{"compound": "Ca4Si2Sr", "space_group": "#55", "method": "r2SCAN meta-GGA", "V/N [Å³/atom]": 31.9}
{"compound": "Ca2Fe6P6Y", "space_group": "#139", "method": "r2SCAN meta-GGA", "V/N [Å³/atom]": 14.4}
{"compound": "B2MnV", "space_group": "#38", "method": "r2SCAN meta-GGA", "V/N [Å³/atom]": 8.8}
{"compound": "Co2FeRh2", "space_group": "#83", "method": "r2SCAN meta-GGA", "V/N [Å³/atom]": 12.6}
{"compound": "FeSiTa", "space_group": "#40", "method": "r2SCAN meta-GGA", "V/N [Å³/atom]": 13.0}
{"compound": "Nb5Pd", "space_group": "#65", "system": "no spin", "method": "r2SCAN meta-GGA", "V/N [Å³/atom]": 17.5}
{"compound": "Ga2S5Ti", "space_group": "#13", "method": "r2SCAN+rVV10", "V/N [Å³/atom]": 20.8}
{"compound": "BCo2Fe2", "space_group": "#51", "method": "r2SCAN meta-GGA", "V/N [Å³/atom]": 10.2}
{"compound": "Fe3O6PoSr2", "space_group": "#42", "method": "r2SCAN meta-GGA", "V/N [Å³/atom]": 19.6}
{"compound": "CdMgSi", "space_group": "#6", "method": "r2SCAN meta-GGA", "V/N [Å³/atom]": 20.8}
{"compound": "Cu2Pd3Se4", "space_group": "#4", "method": "r2SCAN meta-GGA", "V/N [Å³/atom]": 18.6}
{"compound": "N3SiTa", "space_group": "#14", "method": "r2SCAN meta-GGA", "V/N [Å³/atom]": 11.8}
{"compound": "Ba2Ir5Ni3", "space_group": "#191", "method": "r2SCAN meta-GGA", "V/N [Å³/atom]": 21.0}
{"compound": "3R-cuprous aluminate", "method": "r2SCAN+U", "V/N [Å³/atom]": 9.9, "expt.": "volume 10.04 Å³/atom (diffraction)"}
{"compound": "calcium titanate", "space_group": "#148", "method": "B3LYP", "V/N [Å³/atom]": 12.4, "expt.": "CaTiO3 (Pnma): volume 11.18 Å³/atom (diffraction)"}
{"compound": "N3Zn5", "space_group": "#166", "method": "r2SCAN+rVV10", "V/N [Å³/atom]": 13.0}
{"compound": "Co4Fe4MnSi4Ti3", "space_group": "#225", "method": "r2SCAN meta-GGA", "V/N [Å³/atom]": 11.3}
{"compound": "CTaTi2", "space_group": "#11", "method": "r2SCAN meta-GGA", "V/N [Å³/atom]": 14.4}
{"compound": "Mn2Rh2S5", "space_group": "Cmcm", "method": "r2SCAN+rVV10", "V/N [Å³/atom]": 16.5}
{"compound": "P2S6Ti", "space_group": "#43", "method": "r2SCAN meta-GGA", "V/N [Å³/atom]": 26.4, "expt.": "volume 24.13 Å³/atom (diffraction)"}
{"compound": "AuSb4P5", "space_group": "P2", "method": "r2SCAN+rVV10", "V/N [Å³/atom]": 25.1}
{"compound": "InSbSe5Si", "space_group": "#14", "method": "r2SCAN+rVV10", "V/N [Å³/atom]": 27.3}
{"compound": "CoMoF7", "space_group": "Cmmm", "method": "r2SCAN+U+rVV10", "V/N [Å³/atom]": 11.9}
{"compound": "AuP3W2", "space_group": "#187", "method": "r2SCAN+rVV10", "V/N [Å³/atom]": 16.3}
{"compound": "magnesium fluoride", "space_group": "#194", "system": "no spin", "method": "r2SCAN meta-GGA", "V/N [Å³/atom]": 10.2, "expt.": "MgF2 (P42/mnm): volume 10.87 Å³/atom (diffraction)"}
{"compound": "Cu4SnTe4", "space_group": "#2", "method": "r2SCAN+rVV10", "V/N [Å³/atom]": 24.5}
{"compound": "Mn2NTi4", "space_group": "#227", "method": "r2SCAN meta-GGA", "V/N [Å³/atom]": 13.6}
{"compound": "potassium hexaboride", "space_group": "#221", "system": "no spin", "method": "r2SCAN meta-GGA", "V/N [Å³/atom]": 10.7}
{"compound": "CrCu4Se5", "space_group": "#10", "method": "r2SCAN+rVV10", "V/N [Å³/atom]": 19.3}
{"compound": "N5Nb3", "space_group": "#62", "system": "no spin", "method": "r2SCAN meta-GGA", "V/N [Å³/atom]": 12.7}
{"compound": "AgSn2Bi3", "space_group": "P3m1", "method": "r2SCAN+rVV10", "V/N [Å³/atom]": 32.0}
{"compound": "CoInSn2", "space_group": "#63", "system": "no spin", "method": "r2SCAN meta-GGA", "V/N [Å³/atom]": 21.2}